When tetragonal KCoC$_4$O$_4$ (I$\bar{4}$, #82) is calculated with HSE06 hybrid DFT, the calculated minimum direct band gap is 5.168 eV.
We ran r²SCAN+D3(BJ) on trigonal Al$_2$TeSe (P3m1, #156) and found that its enthalpy of formation is -0.6 eV/atom.
When trigonal AgAlS$_2$ (P3m1, #156) (-1% uniaxial strain along [11-20]) is calculated with r2SCAN meta-GGA, the cell volume per atom is 18 Å3/atom. When unstrained AgAlS2 (P3m1) is measured, the volume is 18.14 Å³/atom (diffraction).
We ran DFT-LDA on orthorhombic Ti$_2$NbVO$_8$ (Pmmm, #47) and found that its net spin moment is 0.1 μB per atom.